Calculated properties

Calculations on antiperovskite Co3InN with PET-OMat-S (machine-learned potential) yield a volume of 11.4 Å³ per atom.

Calculations on AlAsB2P2 (space group I-4m2, no. 119) ((100)-plane biaxial strain: +3%, cell clamped out of plane) with TASK yield a calculated lowest direct bandgap of 1.169 eV.

With LDA+SOC, we obtain for AsBiCs4P2Sr4 (space group I4mm, no. 107) (remark: doubtful: it includes the strain energy of another functional's geometry) an energy of mixing ΔE_mix (reference states: Cs2Sr2PAs and Cs2Sr2PBi, both in space group P4mm) of 3.448 meV atom⁻¹.

With PET-MAD-S 1.6 (machine-learned potential), we obtain for CaZnSi2N4 (space group I-4) a lowest optical-branch frequency at the BZ center (negative for an imaginary mode) of 178.7 cm⁻¹.

With r2SCAN, we obtain for Zn4O3S (space group I-42m) a volume of 13.4 Å³ per atom.

Calculations on A15 AuTi3 with HSE06 (remark: without LO-TO splitting) yield a highest optical phonon frequency at Γ of 322 cm⁻¹.

Calculations on Ca2H4Pd (space group I4/mmm, no. 139) with HSE06 yield a Debye characteristic temperature from elastic data of 401.6 K.

Calculations on Mo2TaV (space group C2/m, no. 12) with PBEsol yield a Poisson's ratio (Hill) of 0.340, a longitudinal sound velocity vl (polycrystalline) of 5.556 km/s, a vt (polycrystal) of 2.735 km/s and a Debye characteristic temperature from elastic data of 368.5 K.

With mBEEF, we obtain for Li2SrTe2 (space group P-3m1, no. 164) a calculated lowest direct bandgap of 3.780 eV.

With LDA, we obtain for CdI2-type hafnium disulphide (+1.5% biaxial strain parallel to (0001)) (remark: without LO-TO splitting) a highest optical phonon frequency at Γ of 335 cm⁻¹. In experiments on unstrained HfS2 (P-3m1), the highest zone-centre phonon is 338 cm⁻¹ (Raman at room temperature).

With MACE-MPA-0 (machine-learned potential), we obtain for MgO8Sb4 (space group P-1, no. 2) (at the lattice parameters of MgBi4O8) a lowest optical-branch frequency at the BZ center (negative for an imaginary mode) of -175.2 cm⁻¹.

With PET-OMAD-S (machine-learned potential), we obtain for Au2In2Sb (space group P-3m1) (-3% uniaxial strain along [11-20]) a lowest optical-branch frequency at the BZ center (negative for an imaginary mode) of 51.18 cm⁻¹.

With rSCAN, we obtain for barium carbonate (BaCO3) (space group Imm2, no. 44) (remark: doubtful: it includes the strain energy of another functional's geometry) an E_form of -2.42 eV/atom. Measurements on BaCO3 (witherite, Pnma) find a formation enthalpy of -284.2 kcal/mol (298 K).

With HSE06, we obtain for CN3Nb3Ta (space group P4mm, no. 99) a calculated E_gap of 0.00 eV.

Calculations on Ca2SnS3 (space group Immm) with PET-OMAD-S (machine-learned potential) yield a volume of 23.0 Å³ per atom.

With evGW0@r²SCAN, we obtain for Rb5KSOTe (space group P4mm) a calculated lowest direct bandgap of 2.019 eV.

With r2SCAN, we obtain for Ga2GeO4 (space group Ama2, no. 40) (-2% biaxial strain parallel to (010)) a volume of 14.3 Å³ per atom.

Calculations on LaSnN (space group P4/nmm) with PBEsol yield a lowest optical-branch frequency at the BZ center (negative for an imaginary mode) of 25.52 cm⁻¹, a c-axis ρe-ph at room temperature of 654.6 μΩ·cm and a mean free path of electrons at room temperature of 2.089 nm.

Calculations on B4InZr3 (space group Pmmm, no. 47) with MACE-MPA-0 (machine-learned potential) yield an incompressibility of 137 GPa.

With r2SCAN, we obtain for Ni2AgSb (space group Fm-3m) a volume of 14.5 Å³ per atom.

Calculations on Al2GaInSe3Te (space group Cm, no. 8) with HSE06+D3(BJ) yield an incompressibility of 33 GPa.

With WC, we obtain for CoNPdPt2 (space group P4/mmm, no. 123) an electronic density of states near the Fermi level (within about 0.2 eV) of 1.298 states/eV per atom, an electron spin polarization in an energy window around EF of -41.75 % and a largest atomic spin magnetic moment of 1.585 μB.

Calculations on CuS7SnY3 (space group P6_3, no. 173) ((0001)-plane biaxial strain: +3%, cell clamped out of plane) with r2SCAN (remark: without LO-TO splitting) yield a highest optical phonon frequency at Γ of 375 cm⁻¹.

Calculations on Ba2GaIn2Si5 (space group Amm2, no. 38) with HSE06 (remark: doubtful: it includes the strain energy of another functional's geometry) yield an E_form of -0.14 eV/atom.

Calculations on Al2LaCu (space group F-43m) with PBEsol yield a volume of 19.3 Å³ per atom.

Calculations on AlCuNi (space group P4mm, no. 99) with r2SCAN yield a volume of 11.9 Å³ per atom.

With MS-B86bl, we obtain for CdHg3SeTe3 (space group R3m, no. 160) a volume of 34.0 Å³ per atom.

Calculations on gamma′-Ni3Al (space group Pm-3m) with optB86b-vdW yield a magnetic moment per atom of 0.18 μ_B/atom. Measurements on it find a saturation moment per atom of 0.0575 μB (L12).

Calculations on KNa2S2SbSe2 (space group Fmm2, no. 42) with r2SCAN (remark: doubtful: the cell and its end members may not have kept one structure) yield an energy of mixing ΔE_mix (reference states: Na3SbS2Se2 and K3SbS2Se2, both in space group Fmm2) of -22.00 meV atom⁻¹.

With r²SCAN+D3(BJ), we obtain for Hf2SSe5Ti (space group Cm, no. 8) an E_form of -1.50 eV/atom.

With PBEsol, we obtain for PtRu2Ti (space group P4/mmm, no. 123) (at the lattice parameters of TiPtNi2) a basal-plane resistivity due to electron-phonon scattering at room temperature of 10.09 μΩ·cm, a c-axis ρe-ph at room temperature of 11.08 μΩ·cm, an electron-phonon coupling constant λ of 0.509 and a mean free path of electrons at room temperature of 6.290 nm.

Calculations on ScIr3Al2 (space group P4/mmm) with PET-MAD-S 1.6 (machine-learned potential) yield an E_form of -1.05 eV/atom.